Computed values

crystal & symmetry & case & theory & remark & result & measured \\
\hline
hexagonal Mg₃HfB₄ & P-6m2 & - & DFT (PBEsol) & - & density 4.80 g/cm³; states at Fermi level 0.20 per eV per atom & - \\
rhombohedral SrHgO₂ & R-3m & - & the study of doping limits (r2SCAN, against HSE06's band edges) & - & p-type doping limit above the valence-band top -0.07 eV; n-type doping limit below the conduction-band bottom 0.21 eV & - \\
ATO-type SiO2 at 340 K and 8 bar & - & 20% Xe in Kr, emptied to 0.02 bar & VASP (PBE-D3) & - & working capacity 0.694 mmol/g & - \\
HgThV2O8 & I-4m2 & - & r2SCAN+rVV10 & - & volume 14.1 Å³/atom & - \\
Zn-doped CuAlS₂ (10^18.5 cm⁻³) grown at 600 °C with an anion share of 1 and a Cu share of 1 & - & - & our DFT code (r2SCAN) & - & log10 of the solubility per cm³ 20.64; supersaturation -0.389 eV & - \\
Ge, doped with 10^20.11 cm⁻³ Ga, grown at 600 °C & - & - & HSE (25% exact exchange in Si, 33% in Ge) defect energies in mass action & - & log10 of the holes per cm³ 20.11; supersaturation -0.207 eV & - \\
trigonal InSnAsO₆ (0001) surface & P312 & - & r2SCAN+rVV10 & - & ionization energy 7.89 eV & - \\
PbZr3Si4O16 & Cm & - & r2SCAN+rVV10 & - & volume 11.0 Å³/atom & - \\
cubic Ca₃CdS₄ & Pm-3m & - & r2SCAN+rVV10 & - & energy of formation -2.03 eV/atom & - \\
tetragonal TiRh (1 1 0) surface & P4/mmm & - & r2SCAN+rVV10 & - & surface energy 2.38 J/m2 & - \\
cubic K2SnBr6 & Fm-3m & - & r2SCAN meta-GGA & - & net moment 0.00 μB/atom & - \\
Nd2MgTiO6 & P21/c & - & r2SCAN meta-GGA & 4f moments left out & net moment 0.00 μB/atom & - \\
monoclinic boron oxyfluoride (BOF) & P2₁/c & (1 0 0) surface & r2SCAN+D4 & - & surface energy 0.09 J/m2 & - \\
tetragonal SrAl₂ & P4/nmm & - & r2SCAN meta-GGA & - & computed band gap 0.00 eV & - \\
InCl & Fm-3m & - & r2SCAN+rVV10 & - & volume 31.5 Å³/atom & InCl (P213): volume = 29.56 Å³/atom (diffraction) \\
orthorhombic strontium bromide (SrBr₂) & Pnma & - & a calculation of Ce³⁺'s light (PBEsol ΔSCF and a learned potential's force constants) & - & width of each of Ce³⁺'s two emission bands at 300 K 230 meV & - \\